K₂MnS₂ (space group Ibam, No. 72), +0.75% uniaxial strain along [100] by DFT-r2SCAN -> orientationally averaged effective hole mass (harmonic average) 1.140 m_0, highest spin moment of any atom 4.344 μ_B, E_strain 0.087 meV per atom, uniaxial stress (tension positive) 0.172 GPa; vs experiment: unstrained K2MnS2 (orthorhombic K2MnS2 type, Ibam): ordered moment = 2.279 μB (single crystal, for Mn, 4 K, single-crystal neutron diffraction)
Cd₂MgTe₃ (space group C2, No. 5), +3% shear strain between [100] and [010] by DFT-PBEsol (remark: doubtful) -> orientationally averaged effective hole mass (harmonic average) 0.371 m_0
CdN₂Si (space group I4̄2d, No. 122), +2.4% biaxial strain in the (001) plane by DFT-PBEsol (remark: doubtful) -> orientationally averaged effective hole mass (harmonic average) 1.644 m_0
Al₂BaO₆Zr (space group P2₁/c, No. 14) by DFT-r2SCAN -> orientationally averaged effective hole mass (harmonic average) 1.507 m_0
In5GaAlP7 (space group R3m), +1.2% biaxial strain in the (0001) plane by DFT-PBEsol -> orientationally averaged effective hole mass (harmonic average) 0.168 m_0, E_strain 3.037 meV per atom, ⟨σ_∥⟩ (tension positive) 1.705 GPa
Al2Ti2O7 (space group C2/c), at 6 GPa by DFT-PBEsol (remark: doubtful) -> orientationally averaged effective hole mass (harmonic average) 3.013 m_0
Ta2NbSbO10 (space group Pm), +3% biaxial strain in the (010) plane by rev-vdW-DF2 (remark: doubtful) -> orientationally averaged effective hole mass (harmonic average) 5.387 m_0
MgNOSc (space group Pbcm, No. 57) by TASK (remark: doubtful) -> orientationally averaged effective hole mass (harmonic average) 0.513 m_0
Hf3TiO8 (space group R-3m), at 16 GPa by DFT-r2SCAN -> orientationally averaged effective hole mass (harmonic average) 0.737 m_0
carbon dioxide phase III, at 4 GPa by rev-vdW-DF2 -> orientationally averaged effective hole mass (harmonic average) 2.210 m_0
AsO₈Sc₂V (space group I4̄, No. 82), +2% uniaxial strain along [001] by DFT-HSE06 (remark: doubtful) -> orientationally averaged effective hole mass (harmonic average) 2.527 m_0
chalcopyrite zinc silicon phosphide (space group I4̄2d, No. 122) by TASK -> orientationally averaged effective hole mass (harmonic average) 0.310 m_0; vs experiment: hole mass = 0.4 m_e
Br₄CsInK₂ (space group I4/mmm, No. 139), at 1 GPa by r²SCAN-L -> orientationally averaged effective hole mass (harmonic average) 0.472 m_0
B₂GaIn₂N₅ (space group R3m, No. 160) by DFT-r2SCAN -> orientationally averaged effective hole mass (harmonic average) 0.454 m_0
CN (space group Pnnm, No. 58), at 16 GPa by DFT-PBEsol -> orientationally averaged effective hole mass (harmonic average) 0.696 m_0
B₆CaO₁₂Pb₂ (space group R3̄, No. 148), -0.75% biaxial strain in the (0001) plane by MS-PBEl -> orientationally averaged effective hole mass (harmonic average) 1.526 m_0
scandium oxide (Sc₂O₃) (space group C2/m, No. 12) by SOGGA11 -> orientationally averaged effective hole mass (harmonic average) 2.709 m_0
C₃Ga₃Sc (space group P6₃/mmc, No. 194) by DFT-r2SCAN -> orientationally averaged effective hole mass (harmonic average) 0.365 m_0
GdAgS2 (space group I41md) by LDA+U -> orientationally averaged effective hole mass (harmonic average) 0.526 m_0, highest spin moment of any atom 6.953 μ_B
In6AlP7 (space group R3m) by DFT-PBEsol -> orientationally averaged effective hole mass (harmonic average) 0.162 m_0
ordered PbZnS₁.₅Te₀.₅ (space group R3m, No. 160), on the lattice of Pb2Cd2S3Te by DFT-PBEsol -> orientationally averaged effective hole mass (harmonic average) 1.308 m_0
MgS₆SeZn₆ (space group R3m, No. 160), at 0.5 GPa by DFT-PBEsol -> orientationally averaged effective hole mass (harmonic average) 0.417 m_0
C₄H₆Cl₁₀Si₄ (space group P1̄, No. 2) by r²SCAN+rVV10 -> orientationally averaged effective hole mass (harmonic average) 2.042 m_0
tantalum pentoxide (Ta₂O₅) (space group Pbam, No. 55) by DFT-PBEsol (remark: doubtful) -> orientationally averaged effective hole mass (harmonic average) 4.907 m_0
FNb₂O₇Sb (space group Cmmm, No. 65) by DFT-PBEsol -> orientationally averaged effective hole mass (harmonic average) 2.193 m_0
ordered In₀.₂Ga₀.₈P₀.₄As₀.₆ (space group Imm2, No. 44) by SG4 -> orientationally averaged effective hole mass (harmonic average) 0.313 m_0
GeO₃Ti (space group I4/m, No. 87) by DFT-r2SCAN -> orientationally averaged effective hole mass (harmonic average) 1.059 m_0
Ge₅NiPt₄Ti₅ (space group R3m, No. 160), at 6 GPa by DFT-PBEsol -> orientationally averaged effective hole mass (harmonic average) 0.824 m_0
LuNaTe₂ (space group P6₃/mmc, No. 194) by DFT-r2SCAN -> orientationally averaged effective hole mass (harmonic average) 0.339 m_0, Voigt–Reuss–Hill shear modulus 15.07 GPa, Young's modulus (Voigt–Reuss–Hill average) 39.30 GPa, C11 69.76 GPa, C12 19.00 GPa
NaBeSb (space group P4/nmm) by DFT-PBEsol -> orientationally averaged effective hole mass (harmonic average) 0.225 m_0
Al3Ga3S6TeSe2 (space group Cm), +3% biaxial strain in the (001) plane by BLYP+D3(BJ) -> orientationally averaged effective hole mass (harmonic average) 0.914 m_0
SrSnO3 (space group Imma), +1.2% uniaxial strain along [010] by DFT-PBEsol (remark: doubtful) -> orientationally averaged effective hole mass (harmonic average) 1.651 m_0